compound  space group  system  functional  remark  result  observed
CdHgSTe  R3m, No. 160  -1.5% (10-10) biaxial strain  PBEsol  -  volume per atom 29.0 Å³/atom  -
Sb2S3  R-3m  -  PBE+D3(BJ)  -  wavenumber of the lowest-lying optical phonon at the Brillouin zone centre (negative if imaginary) 56.34 1/cm  -
Rh  Fm-3m  -  PBEsol  -  volume per atom 13.5 Å³/atom  volume 13.75 Å³/atom (diffraction)
1T-S₂Ta  P-3m1, No. 164  -  LDA  -  volume per atom 17.9 Å³/atom  S2Ta (Fmm2): volume 35.06 Å³/atom (diffraction)
HfTi3O8  Cm  +1.2% biaxial strain in the (010) plane  GFN1-xTB (tight binding)  doubtful  hole conductivity effective mass (directional harmonic mean) 3.271 mₑ  -
rock-salt CdTe  Fm-3m, No. 225  -  PBEsol  -  incompressibility 56 GPa  bulk modulus 68.7 GPa (6-coordinate, high-pressure phase)
ordered Zr₀.₅Ti₀.₅N  P4/mmm, No. 123  -  r2SCAN  -  density of states N(E) averaged over approximately EF ± 0.2 eV 0.414 states/eV per atom; average Fermi velocity 7.387 10⁵ m/s  -
Mo₂Ni  I4/mmm, No. 139  -  r2SCAN  -  volume per atom 14.2 Å³/atom  -
Se₈SnVZr₂  P-3m1, No. 164  -  vdW-DF-cx  doubtful: it includes the strain energy of another functional's geometry  formation energy from the elements -0.95 eV/atom  -
BiNbO₆Sr₂  Amm2, No. 38  -  PBE  without LO-TO splitting  maximum zone-center phonon frequency (no LO-TO splitting) 816 1/cm  -
Bi₂S₃  R-3m, No. 166  +0.75% (0001) biaxial strain  r²SCAN+D3(BJ)  -  volume per atom 26.3 Å³/atom  unstrained Bi2S3 (Pnma): volume 25.11 Å³/atom (diffraction)
Co₃NiSi₈  Pm-3m, No. 221  +2% strain applied along the [110] axis  r2SCAN  -  density of states N(E) averaged over approximately EF ± 0.4 eV 0.277 states/eV per atom; strain energy 2.838 meV atom⁻¹; uniaxial stress σ (positive in tension) 4.134 GPa  -
AgMo  Cmmm, No. 65  -2% strain applied along the [001] axis  rSCAN  -  density of states N(E) averaged over approximately EF ± 0.2 eV 0.721 states/eV per atom; average Fermi velocity 5.767 10⁵ m/s  -
As₂EuP₈  Cmc2₁, No. 36  -  PBE+U  -  magnetization M 0.64 Bohr magnetons per atom  -
C₄HfSr  C2/m, No. 12  -  PBE  -  incompressibility 103 GPa  -
NaLi3H8N4  C2  -  PET-MAD-S 1.6+D3(BJ) (machine-learned potential)  -  wavenumber of the lowest-lying optical phonon at the Brillouin zone centre (negative if imaginary) -76.34 1/cm  -